First-principles data

Crystal; Symmetry; System; Theory; Remark; Result; measured
intermetallic NbMnAl; P63/mmc; in the ferromagnetic phase; DFT-PBEsol; -; "lattice parameter a 4.392 Å; lattice constant c 5.262 Å; crystal density 6.605 g cm⁻³; mean NN distance 2.568 Å"; -
wurtzite-stannite Cu2CdGeS4; -; uniaxially strained by -0.8% along [001]; PET-OMAD-S (machine-learned potential); -; average volume per atom 19.3 Å3/atom; unstrained Cu2CdGeS4 (Pmn21): volume 19.85 Å³/atom (diffraction)
indium gallium aluminum antimonide In4GaAlSb6; Cm; -; TPSS; -; enthalpy of formation -0.08 eV atom⁻¹; -
intermetallic Co3Sn4; R-3m; -; SevenNet-l3i5 (machine-learned potential); -; bulk elastic modulus 99 GPa; -
UPO; P4/nmm; -; BEEF-vdW; -; net magnetic moment μ 0.81 μB/atom; -
Sn2Hg3Se2Te3; C2/m; -; r²SCAN-L; -; calculated VBM–CBM gap 0.00 eV; -
Ba2AuO2Br; R-3m; -; DD-RSH-CAM; -; calculated VBM–CBM gap 5.01 eV; -
L12 TiPt3; Pm-3m; -; DFT-r2SCAN; doubtful; "electronic density of states near the Fermi level (within about 0.2 eV) 0.381 states/eV per atom; average Fermi velocity 2.673 10⁵ m/s"; -